Fe2PI (space group R-3m); PET-OMat-S (machine-learned potential); B0: 42 GPa
rhombohedral Na4HgSb2 (space group R-3m); WC; calculated band gap: 0.7 eV
monoclinic PdPtNi2 (space group P2/m); SevenNet-0 (machine-learned potential); atomic volume: 13 Å^3/atom
tetragonal Mn2CoBGe (space group I4/mcm); DFT (PBE); total magnetic moment per atom: 0.5 μB/atom
fluorite-type NiSi2, under +1.5% shear between [001] and [110]; DFT (LDA); density of states within about 0.2 eV of the Fermi energy: 0.290 states/eV per atom; Fermi velocity averaged over the Fermi surface: 6.526 10⁵ m/s; E(ε) − E(0): 0.696 meV atom⁻¹; stress in shear: 1.255 GPa
tetragonal RuAl2 (space group I4/mmm), under an applied pressure of 20 GPa; DFT (PBEsol) (remark: without LO-TO splitting); ω_max(Γ): 505 cm⁻¹
rhombohedral Mg6SSe5 (space group R3); DFT (PBEsol); atomic volume: 26 Å^3/atom
hexagonal MoSSe (space group P-6m2), under +4.5% shear between [11-20] and [1-100]; PBE+D3(BJ) (remark: without LO-TO splitting); ω_max(Γ): 455 cm⁻¹ [expt.: MoSSe (P3m1): highest zone-centre phonon 442 cm⁻¹ (film, 1 layer, 10 K, Raman)]